Computed values

## wurtzite-derived Mg2PN3, +1.5% uniaxial strain along [001]
DFT-HSE06 results
calculated direct gap Eg,dir: 5.852 eV
median of the energy distribution of optical transitions: 10.95 eV
strain-induced change in total energy: 1.113 meV per atom
σ (uniaxial, tension positive): 2.335 GPa

## Ga2TeSe (space group P63mc)
GW (G0W0@HSE06) results
calculated direct gap Eg,dir: 1.753 eV
expt.: GaTe0.5Se0.5 (alloy, monoclinic, C2/m): band gap = 1.8 eV (nanostructure, photoluminescence)

## Rb3TaS4 (space group I-43m)
DFT-r2SCAN results
calculated direct gap Eg,dir: 2.974 eV

## Yb2H3Br (space group P-3m1)
DFT-PBEsol results
remark: 4f levels left out
calculated direct gap Eg,dir: 1.919 eV

## Pb4Zn4Se7Te (space group P3m1)
DFT-r2SCAN results
calculated direct gap Eg,dir: 0.699 eV

## Ga6As3P2Sb (space group Cm), +1% uniaxial strain along [001]
DFT-HSE06 results
calculated direct gap Eg,dir: 1.017 eV
median of the energy distribution of optical transitions: 3.945 eV

## C2Cl6Zn (space group P21/c), at 2 GPa
rVV10 results
calculated direct gap Eg,dir: 3.164 eV

## YAgTeSe (space group P2/m)
HSEsol results
calculated direct gap Eg,dir: 1.354 eV